Simulation summary

Heusler YCu2In was studied in r2SCAN, from the optical spectrum, where its plasma frequency of the conduction electrons equals 5.00 eV.

Sr4Rh3C5 [C2/m] was studied in r²SCAN, where its V/N equals 19.0 Å³/atom.

CuAu-I Ga0.5Al0.5As was studied in Boltzmann equation in r2SCAN+rVV10, where its coherence fraction κC/(κP + κC) at 300 K from r2SCAN BTE calculations equals 0.07 %, its lattice thermal conductivity anisotropy ratio κ_max/κ_min at 300 K (BTE, r2SCAN) equals 1.15, its κ_lat along the lowest-conductivity axis (T = 300 K, BTE, r²SCAN) equals 39.51 W/(m·K), its mean ratio of phonon line width to phonon frequency at 300 K (DFT-BTE, r2SCAN) equals 0.34 % and its r2SCAN BTE lattice thermal conductivity at 300 K, averaged over x, y and z equals 43.37 W/(m·K). Measurements on Ga0.5Al0.5As (alloy, F-43m) find a thermal conductivity of 11 W/(m K) (alloy).

Within HSE, orthorhombic distrontium silicide is found to have a V/N of 33.4 Å³/atom. Experiment gives it a volume of 33.35 Å³/atom (diffraction).